Calculated properties

## MgRhBi2 (P-3m1)
DFT-r2SCAN results
Vzz(Mg): -2.37 ×10²¹ V/m²
ηQ(Mg): 0.00
abs(CQ) for Mg: 11.4 MHz
highest nuclear quadrupole resonance frequency of magnesium: 3.42 MHz
Vzz(Rh): 1.40 ×10²¹ V/m²
ηQ(Rh): 0.00

## GaNi2As (P21/c, no. 14)
DFT-r2SCAN results
lightness in the CIE L*a*b* color space: 78
CIELAB a*: 1
CIE 1976 b* coordinate: 5
C* value in CIELAB color space: 5

## SnBa2GeN (P21/m, no. 11)
r2SCAN+rVV10 results
Bader volume averaged over Ba sites: 28.9 Å^3
Bader volume averaged over Sn sites: 42.8 Å^3
Bader volume averaged over Ge sites: 24.5 Å^3
Bader volume averaged over N sites: 18.9 Å^3

## Er3B5O12 (Pmna, no. 53)
DFT-r2SCAN results
effective electron mass in the b direction: 1.4 m0
electron effective mass along a: 1.5 m0
electron mass parallel to the c-axis: 2.0 m0

## C8H5NO6 (C2/c, no. 15)
r2SCAN+rVV10 results
dNN(H–O): 1.01 Å
dNN(C–H): 1.08 Å
dNN(O–N): 1.22 Å
dNN(C–O): 1.23 Å
shortest C–C distance: 1.39 Å

## SnZnTeO6 (P-31c, no. 163)
DFT-r2SCAN results
effective mass of holes in the a–b plane: 11 m0
mh* (∥ c): 2.0 m0

## Mo14VTi (Cmmm, no. 65)
DFT-r2SCAN results
real part of the dielectric constant at a wavelength of 633 nm: -2.1
imaginary part of the dielectric function at 633 nm: 30

## open-framework silicon (Si24)
DFT-r2SCAN results
bulk modulus B: 91 GPa
measured: bulk modulus = 91 GPa (powder, synchrotron X-ray diffraction in a diamond anvil cell)

## Ca4Zn3 (R-3m)
DFT-r2SCAN results
abs. cross section per particle volume (small sphere in water, 400–700 nm): 43 μm²/μm³
abs. cross section per particle volume (small sphere in water, 700–1350 nm): 4.6 μm²/μm³

## anhydrous zinc sulfate (Pnma, no. 62)
DFT-r2SCAN results
average electron effective mass: 0.48 m0

## CoZrSc4 (C2/m, no. 12)
r2SCAN + spin-orbit coupling results
magnetocrystalline anisotropy K: 0.067 MJ/m³
magnetocrystalline energy: 0.054 meV per magnetic atom

## Sn3CoLa3 (C2/m, no. 12)
DFT-r2SCAN results
mean atomic volume: 28.9 Å3/atom

## Rh3YbC (Pm-3m, no. 221)
DFT-r2SCAN results
mean net atomic charge of Yb from Bader analysis: 1.52 e
mean net atomic charge of Rh from Bader analysis: -0.24 e
mean net atomic charge of C from Bader analysis: -0.79 e

## FeAg2TeO6 (P21/c, no. 14)
r2SCAN+U results
Vzz(Ag): 2.18 ×10²¹ V/m²
ηQ(Ag): 0.36
Vzz(Fe): -4.87 ×10²¹ V/m²
ηQ(Fe): 0.06
Vzz(Te): -3.43 ×10²¹ V/m²
ηQ(Te): 0.19

## Zn9Au2Ca3 (Immm, no. 71)
DFT-r2SCAN results
ΔHf: -0.37 eV atom⁻¹

## AuFeSr2O6 (C2/m, no. 12)
r2SCAN+U shifted to the HSE06 gap results
n(589 nm) at 25° from the a axis: 3.23
refractive index nb at 589 nm: 3.27
index of refraction at 589 nm for light polarized 10° from the c-axis: 3.33

## CaLuAl3O7 (P21)
DFT-r2SCAN results
mean net atomic charge of Ca from Bader analysis: 1.64 e
mean net atomic charge of Lu from Bader analysis: 2.28 e
mean net atomic charge of Al from Bader analysis: 2.55 e
mean net atomic charge of O from Bader analysis: -1.65 e

## NaKCsCl3 (P21/m, no. 11)
r2SCAN+rVV10 shifted to the HSE06 gap results
n∞: 1.57
high-frequency dielectric constant: 2.48
refractive index n (λ = 589 nm): 1.59
static electronic birefringence: 0.007
Δn(589 nm): 0.007
Abbe number: 49

## Ag2SrBaTe2F2 (P4mm, no. 99)
DFT-r2SCAN results
11 component of the elastic stiffness tensor in Voigt notation: 90.4 GPa
12 component of the elastic stiffness tensor in Voigt notation: 27.5 GPa
13 component of the elastic stiffness tensor in Voigt notation: 38.7 GPa
33 component of the elastic stiffness tensor in Voigt notation: 54.5 GPa
44 component of the elastic stiffness tensor in Voigt notation: 21.6 GPa
66 component of the elastic stiffness tensor in Voigt notation: 18.7 GPa

## RhCaSrSi (R3m, no. 160)
r2SCAN+rVV10 results
(ρλ)_max (worst transport axis): 41.6 ×10⁻¹⁶ Ω m²

## NbFe4Si2 (P42/mnm)
DFT-r2SCAN results
net spin moment: 1.31 μB per atom

## Au4AgCu5 (Pmmm, no. 47)
DFT-r2SCAN results
N(EF) including spin-orbit coupling: 0.29 per eV per atom

## weberite (AlMgNa2F7)
DFT-r2SCAN results
Vzz(Mg): -0.85 ×10²¹ V/m²
ηQ(Mg): 0.07
abs(CQ) for Mg: 4.10 MHz
highest nuclear quadrupole resonance frequency of magnesium: 1.23 MHz
Vzz(Al): 0.54 ×10²¹ V/m²
ηQ(Al): 0.41

## HfTe (Pnma, no. 62)
DFT-r2SCAN results
remark: metallic, and in good metals electrons carry most of the heat
K/G: 1.81
longitudinal wave speed cL: 3.99 km/s
shear-wave speed cs: 2.25 km/s
vm: 2.50 km/s
θD: 259 K
κL,min: 0.57 W/m·K

## cobalt manganite (P1, no. 1)
r2SCAN+U results
Co 3d PDOS per atom integrated over occupied states: 7.1
band center ε_3d − E_VBM of occupied Co states: -3.29 eV
Mn 3d PDOS per atom integrated over occupied states: 5.0
band center ε_3d − E_VBM of occupied Mn states: -3.62 eV
O 2p PDOS per atom integrated over occupied states: 5.1
band center ε_2p − E_VBM of occupied O states: -3.93 eV

## Pu2KCl6 (P-31m, no. 162)
r2SCAN+U results
mean net atomic charge of K from Bader analysis: 0.89 e
mean net atomic charge of Pu from Bader analysis: 1.84 e
mean net atomic charge of Cl from Bader analysis: -0.76 e

## C14H15N3O3 (P-1, no. 2)
r2SCAN+rVV10 results
C 2p PDOS per atom integrated over occupied states: 2.7
band center ε_2p − E_VBM of occupied C states: -5.22 eV
H 1s PDOS per atom integrated over occupied states: 0.6
band center ε_1s − E_VBM of occupied H states: -6.27 eV
O 2p PDOS per atom integrated over occupied states: 4.8
band center ε_2p − E_VBM of occupied O states: -4.21 eV

## Y2LaCaTe4 (P2/m, no. 10)
r2SCAN+rVV10 results
lightness in the CIE L*a*b* color space: 42
CIELAB a*: 19
CIE 1976 b* coordinate: -7
C* value in CIELAB color space: 21

## Pd5Ga6 (Immm)
DFT-r2SCAN results
abs. cross section per particle volume (small sphere in water, 400–700 nm): 21 μm²/μm³
abs. cross section per particle volume (small sphere in water, 700–1350 nm): 4.3 μm²/μm³

## La4Co3Al16 (P4/mmm)
DFT-r2SCAN results
ωp: 2.44 eV
r.m.s. Fermi speed: 4.46 ×10⁵ m/s
ρ·λ: 39.3 ×10⁻¹⁶ Ω m²
smallest intraband plasma frequency: 1.22 eV
maximum Drude plasma frequency: 2.87 eV
resistivity × MFP along the best axis: 29.1 ×10⁻¹⁶ Ω m²

## (NH4)2CdNi(SCN)6 (P21/c, no. 14)
r2SCAN+rVV10 shifted to the HSE06 gap results
n∞: 1.86
high-frequency dielectric constant: 3.46
refractive index n (λ = 589 nm): 1.90
static electronic birefringence: 0.158
Δn(589 nm): 0.171
Abbe number: 28

## Li3LaP2 (P-3m1)
DFT-r2SCAN results
Bader volume averaged over Li sites: 3.6 Å^3
Bader volume averaged over La sites: 22.2 Å^3
Bader volume averaged over P sites: 37.1 Å^3